First-principles data

| formula | space group | method | average volume per atom [Å3/atom] | experimental value |
|---|---|---|---|---|
| W5Si3-type Cr5Si3 | - | PET-OMat (a learned potential that was trained on PBE), at its own relaxed structure and not DFT's | 11.8 | volume 12.18 Å³/atom (diffraction) |
| Pb7O4(BO3)Br3 | C2/c, no. 15 | DFT-r2SCAN | 21.8 | volume 21.17 Å³/atom (293 K, diffraction) |